Simulation summary

compound & space group & system & method & volume [Å³ per atom] & experiment \\
\hline
AgMoO3 & Pm-3m & - & r²SCAN & 11.8 & - \\
K2 Rb2 S3 Se3 & Cm & - & PET-MAD-S 1.6 (machine-learned potential) & 31.1 & - \\
Cu1 Ge1 In1 S4 & I$\bar{4}$ & under biaxial strain of -1.2% in the (001) plane & CHGNet 0.3.0 (machine-learned potential) & 22.8 & - \\
Cr1 Fe1 Ga1 O4 & Imma & - & PBE+U & 11.1 & - \\
Ag1 Cu1 Ni1 & P3m1 & - & PBEsol & 12.9 & - \\
Se4 Ta1 Tl1 & P$\bar{6}$m2 & - & r2SCAN+D3(BJ) & 24.2 & - \\
Ni2CuSn & Amm2 & - & r²SCAN & 12.9 & Ni2CuSn (Fm-3m): volume = 13.05 Å³/atom (diffraction) \\
Cd5 Hg3 Te8 & Cm & - & PBE+D3 & 35.1 & - \\
As1 F6 Na1 & R$\bar{3}$ & - & r²SCAN & 12.2 & - \\
zincite (ZnO) & - & under biaxial strain of -1.5% in the (0001) plane & MACE-MPA-0 (machine-learned potential) & 12.2 & unstrained ZnO (P63mc): volume = 11.90 Å³/atom (293 K, diffraction) \\
Pd1 S1 Se1 & P2$_1$/c & +1% strain applied along the [001] axis & r2SCAN+rVV10 & 20.7 & - \\
Al1 As3 P4 Sb6 & R3m & - & PBEsol & 30.1 & - \\
beta-Sn & I4$_1$/amd & under biaxial strain of -1.5% in the (001) plane & TPSS & 27.0 & unstrained Sn (I41/amd): volume = 27.05 Å³/atom (diffraction) \\
Nb1 P1 & I4$_1$md & under biaxial strain of +1.5% in the (110) plane & PBE & 16.4 & - \\
elpasolite-type Cs$_2$AgInF$_6$ & - & - & PET-OMAD-S (machine-learned potential) & 18.3 & - \\
Cl7 K3 Mn2 & I4/mmm & - & PET-OMat-S (machine-learned potential) & 27.5 & - \\
Ge1 Pd4 Si1 & P$\bar{6}$m2 & - & PBEsol & 14.2 & - \\
C1 Ge7 & P3m1 & under biaxial strain of -0.8% in the (0001) plane & GFN1-xTB (tight binding) & 21.3 & - \\
Mo1 Na2 O6 Ti1 & R3 & under biaxial strain of +1.5% in the (0001) plane & PET-OMAD-S (machine-learned potential) & 11.5 & - \\
Ge1 Pd2 Pt2 Si3 & Pm & -1.5% strain applied along the [001] axis & r²SCAN & 15.2 & - \\
Al5 Pt1 W2 & P4/mmm & - & AM05 & 14.9 & - \\
Hf1 Nb1 Se4 & P2/m & - & PBE+D3(BJ) & 22.2 & - \\
ZrVC2 & R-3m & - & PBEsol & 10.6 & - \\
Cr1 Cu1 S2 & R$\bar{3}$m & -1% strain applied along the [0001] axis & MACE-MPA-0 (machine-learned potential) & 18.6 & unstrained Cr1 Cu1 S2 (R3m): volume = 16.35 Å³/atom (diffraction) \\